Computed values

At the DFT-LDA level, Ba substituting for Rb in RbK2Bi (Fm-3m) (1 in 8) (remark: doubtful) shows a net spin moment of the cell of 0.002 μB and a largest spin moment on one atom of 0.000 μB. According to DFT (r2SCAN), Ta₄AlC₃ (P6₃/mmc) has a lattice constant a of 3.125 Å and a lattice constant c of 24.15 Å. As measured, it has a = 3.108, c = 24.057 Å (polycrystal, XRD). At the DFT-LDA level, V2Al3 (C2/m) shows a calculated band gap of 0.0 eV. According to HSE12, La₂Au₆Al(112̄0) (P3̄m1) (12.5 Å film) (remark: doubtful: it includes the strain energy of another functional's geometry) has a surface energy of 0.9 J/m2. According to DFT (r2SCAN), Ta incorporated on the Sc sublattice (Ta_Sc) in ScTiNi (Pnma) (1 in 8) has a density of states within about 0.4 eV of the Fermi level of 0.725 states/eV per atom. According to HSEsol, Fe₂CoNi₃ (P3̄m1) has a net moment of 1.7 μB/atom. At the DFT (PBEsol) level, the (11-20) surface of Mg2Ti4CN (P-3m1) (7.6 Å film) shows a work function of 3.4 eV. At the SevenNet-0 (machine-learned potential) level, Sc₂CuNi₅Ge (Cm) shows a transverse speed of sound in a polycrystal of 2.252 km/s and an elastic Debye temperature of 316.4 K.